{"compound": "AgCrHfS₄", "space_group": "#10", "method": "HSE03", "theoretical band gap [eV]": 0.96}
{"compound": "Sn₃Se₄Te₂", "space_group": "#164", "system": "+1% (0001) biaxial strain", "method": "PBEsol+D3(BJ)", "remark": "doubtful: the k-mesh, or the interpolation on it, may be too coarse", "density of states within about 0.2 eV of the Fermi level [states/eV per atom]": 0.294}
{"compound": "AlB2-type TaB2", "space_group": "P6/mmm", "method": "WC", "density of states within about 0.2 eV of the Fermi level [states/eV per atom]": 0.330, "mean Fermi velocity [10⁵ m/s]": 8.841}
{"compound": "Y₃Au₃Sb₄", "space_group": "#220", "system": "+2.4% biaxial (001) strain at constant perpendicular cell length", "method": "DFT (PBEsol)", "mean electron effective mass [electron masses]": 0.27}
{"compound": "tetradymite-type Sb₂SeTe₂", "space_group": "#166", "system": "+1.6% biaxial (0001) strain at constant perpendicular cell length", "method": "PET-OMAD-S+D3(BJ) (machine-learned potential)", "lowest optical phonon at the zone centre (negative if imaginary) [cm⁻¹]": 50.21}
{"compound": "Ag3AuCu2Sn2", "space_group": "Amm2", "system": "-0.75% biaxial strain in the (001) plane", "method": "DFT (PBEsol)", "volume [Å³ per atom]": 16.8}
{"compound": "Pt₆CuAl", "space_group": "#123", "method": "MACE-MPA-0 (machine-learned potential)", "formation energy [eV per atom]": -0.39}
{"compound": "TiSi", "space_group": "#65", "system": "+3% biaxial (001) strain at constant perpendicular cell length", "method": "PET-OMAD-S (machine-learned potential)", "energy relative to the unstrained cell [meV/atom]": 22.18, "mean in-plane stress, positive in tension [GPa]": 7.795}
{"compound": "B31 NiSi", "system": "-2% (001) biaxial strain", "method": "DFT (PBE)", "density of states within about 0.2 eV of the Fermi level [states/eV per atom]": 0.305, "energy relative to the unstrained cell [meV/atom]": 9.137, "mean in-plane stress, positive in tension [GPa]": -5.945}
{"compound": "lithium niobite (LiNbO₂)", "system": "+2% (0001) biaxial strain", "method": "DFT-LDA", "hole mass (harmonic mean over directions) [m_e]": 0.579}
{"compound": "K3NaCr2O8", "space_group": "P-3m1", "method": "PBE+U", "remark": "doubtful", "hole mass (harmonic mean over directions) [m_e]": 4.578}
{"compound": "ordered Mg₀.₃₇₅Zn₀.₆₂₅O", "space_group": "#6", "system": "ordering with Pm symmetry, 46% of pairs unlike", "method": "BLYP", "remark": "doubtful: it includes the strain energy of another functional's geometry", "energy relative to the Pm order with 42% unlike pairs [meV/atom]": -0.468}
{"compound": "ordered Ge₀.₈₇₅Si₀.₁₂₅", "space_group": "#25", "system": "-3% (100) biaxial strain", "method": "GFN1-xTB (tight binding)", "remark": "without LO-TO splitting", "highest zone-center phonon frequency [cm⁻¹]": 333}
{"compound": "K5CuSb2", "space_group": "R-3m", "system": "+2.4% biaxial strain in the (0001) plane", "method": "vdW-DF-cx", "theoretical band gap [eV]": 0.83}
{"compound": "Hf₂ZrGeO₈", "space_group": "#10", "system": "-1% (001) biaxial strain", "method": "HSE06@PBE", "theoretical band gap [eV]": 4.46}
{"compound": "Sc₂PN", "space_group": "#123", "method": "MACE-MPA-0 (machine-learned potential)", "bulk modulus [GPa]": 132}
{"compound": "ordered Hf₀.₈Zr₀.₂N", "space_group": "#139", "method": "PET-MAD-S 1.6 (machine-learned potential)", "lowest optical phonon at the zone centre (negative if imaginary) [cm⁻¹]": 73.71}
{"compound": "ordered Ta₀.₅Nb₀.₅Sb", "space_group": "#1", "system": "P1 configuration", "method": "DFT (PBE)", "remark": "doubtful: it includes the strain energy of another functional's geometry", "energy relative to the Pc order [meV/atom]": 0.200}
{"compound": "cubic BaZrO3", "space_group": "Pm-3m", "system": "-0.8% uniaxial strain along [111]", "method": "HSEsol", "theoretical smallest direct gap [eV]": 4.854, "experiment": "unstrained BaZrO3 (cubic perovskite, Pm-3m): smallest direct gap 4.89 eV (UV-visible transmittance)"}
{"compound": "In₃BP₄", "space_group": "#215", "system": "at 2 gigapascals", "method": "GFN1-xTB (tight binding)", "volume [Å³ per atom]": 21.8}
{"compound": "hexagonal Na₃Sb", "method": "DFT (PBEsol)", "theoretical band gap [eV]": 0.42, "experiment": "band gap 1.1 eV (α)"}
{"compound": "RbAgI₂", "space_group": "#164", "system": "in the unit cell of RbAgBr₂", "method": "HSE06+D3(BJ)", "theoretical band gap [eV]": 3.50}
{"compound": "Mg₃SbBi", "space_group": "#156", "system": "+0.8% (0001) biaxial strain", "method": "r2SCAN meta-GGA", "remark": "without LO-TO splitting", "highest zone-center phonon frequency [cm⁻¹]": 244}
{"compound": "ScAl3O6", "space_group": "R3", "method": "MACE-MPA-0+D3(BJ) (machine-learned potential)", "volume [Å³ per atom]": 9.3}